Calculated properties

ScGaWO6 (P-31c) by DFT (r2SCAN) -> mean atomic volume 11.2 Å3/atom
CaOsCoC2 (I-4m2) by MS-PBEl -> mean atomic volume 13.2 Å3/atom
Rh7Ag (Fm-3m) by LDA+SOC -> mean atomic volume 13.5 Å3/atom
Nb4GaS8 (F-43m), at 4 GPa by DFT-PBEsol -> mean atomic volume 18.0 Å3/atom [experiment: Nb4GaS8 (F-43m) at ambient pressure: volume = 19.14 Å³/atom (293 K, diffraction)]
AlBPSb (Pm), -2% biaxial strain in the (001) plane by DFT-PBEsol -> mean atomic volume 18.6 Å3/atom
Ta2NbWCo8 (P-4m2) by DFT (r2SCAN) -> mean atomic volume 12.2 Å3/atom
SnSHCl (R3m) by HSE06+D3(BJ) -> mean atomic volume 16.9 Å3/atom
RbCaSbI6 (P312) by PBEsol0 -> mean atomic volume 47.2 Å3/atom
Co4IrAl5 (P4/mmm) by DFT-PBEsol -> mean atomic volume 11.7 Å3/atom
KYNb2O6 (I-42m) by DFT (r2SCAN) -> mean atomic volume 12.6 Å3/atom
Nb3Ru5Co4 (Pmmm) by MACE-MPA-0 (machine-learned potential) -> mean atomic volume 13.7 Å3/atom
NaLiMgZrSe4 (P2/m), under uniaxial strain of -0.5% in the [100] direction by DFT (r2SCAN) -> mean atomic volume 21.8 Å3/atom
CoNiPd2 (P-6m2) by DFT-PBEsol -> mean atomic volume 12.8 Å3/atom
Ba2CaWO6 (C2/m) by optB88-vdW -> mean atomic volume 15.1 Å3/atom [experiment: Ba2CaWO6 (I4/m): volume = 14.76 Å³/atom (diffraction)]
AuAl (Cmmm) by DFT-PBEsol -> mean atomic volume 16.6 Å3/atom
Sc4AgZn2Al (C2/m), C2/m site ordering by DFT-PBEsol -> mean atomic volume 18.6 Å3/atom